First-principles data

When a two-dimensional structure of CrBr2 (chromium bromide) [C2/m] (4 layers) is calculated with r2SCAN+rVV10 (remark: not the ground state), the largest on-site spin moment is 3.553 Bohr magnetons.
We ran HSE on the (100) surface of LiBGeO4 [I-4] (9.0 Å film) and found that its ionization potential (IP) is 8.42 eV.
When a two-dimensional structure of WSTe [R3m] (1 layer) is calculated with HSE, the calculated bandgap energy is 1.83 eV.
When the NbSiC2(11-20) surface [P3m1] (8.0 Å film) is calculated with r²SCAN (remark: doubtful: it includes the strain energy of another functional's geometry), the E_surf is 2.04 J/m^2.
We ran PBE+D3(BJ) on Hf2SSe2Te [P3m1] and found that its GH is 24.37 GPa, its aggregate Young's modulus Y (VRH) is 58.78 GPa, its c11 is 100.2 GPa, its c12 is 16.92 GPa, its c13 is 10.13 GPa and its c33 is 46.57 GPa.
We ran GGA-PBEsol on a substitutional Ge impurity at the Si site in Ir2ZnSi2 (iridium zinc silicide) [P-3m1] (25% Ge) and found that its electronic density of states near the Fermi level (within about 0.4 eV) is 0.347 states/eV per atom.
We ran WC on TaWMo intermetallic [Amm2] (remark: doubtful: it includes the strain energy of another functional's geometry) and found that its E_f is -0.12 eV/atom.
We ran GGA-PBE on the (110) surface of CoNiGeSi [Pmm2] (9.0 Å film) and found that its calculated bandgap energy is 0.00 eV.
We ran MEAM (force field) on AlN (aluminum nitride) [F-43m] and found that its volume per atom is 10.4 Å^3/atom. Experimentally, AlN (P63mc) has a volume of 10.43 Å³/atom (diffraction).
We ran GGA-PBEsol on a (010) slab of BaZnF4 (barium zinc fluoride) [Cmc21] (7.3 Å film) and found that its ionization potential (IP) is 7.34 eV.
We ran GGA-PBE on the InAl2NP2(11-20) surface [P3m1] (3.7 Å film) and found that its EA is 3.65 eV.
When ZrSSe [R3m] is calculated with r²SCAN, the calculated minimum direct band gap is 1.256 eV.